Simulation summary

SevenNet-0 (machine-learned potential) gives BaN3Cl (space group P21/m) a V/N of 20.4 Å3/atom. r2SCAN gives chalcopyrite magnesium silicon arsenide (space group I-42d, No. 122) a bulk elastic modulus of 66 GPa. r2SCAN predicts that SiGe13 (space group I-4m2, No. 119) has a mass per unit volume of 5.100 g cm⁻³, a mean nearest-neighbor separation of 2.446 Å, an a of 4.001 Å, a cell parameter along the c axis of 39.56 Å and a ⟨d⟩ from the Si site to its 4 NNs of 2.419 Å. GFN1-xTB (tight binding) predicts that InAl2PAs2 (space group I-4m2, No. 119) (-2% uniaxial strain along [110]) has a V/N of 23.2 Å3/atom. LDA gives MgAs2O6 (space group P-31m, No. 162) (-0.8% uniaxial strain along [11-20]) a theoretical energy gap of 3.48 eV. HSE06+BSE gives CaPbHf2O6 (space group Imm2, No. 44) (+1% biaxial strain in the (100) plane) a refractive index n at 589 nm with electron-hole interaction of 2.406. r2SCAN+SOC gives YLu2F3Br6 (space group C2/m, No. 12) (-1% uniaxial strain along [001]) a theoretical minimum vertical band gap of 4.312 eV. In the lab, Mn2Ga2S5 (P-3m1) shows a highest zone-centre phonon of 432 cm⁻¹ (single crystal, Raman). rVV10 gives Mn2Ga2S5 (space group P-3m1, No. 164) (remark: not the ground state; without LO-TO splitting) a highest-frequency Γ mode without LO–TO splitting of 368 cm⁻¹.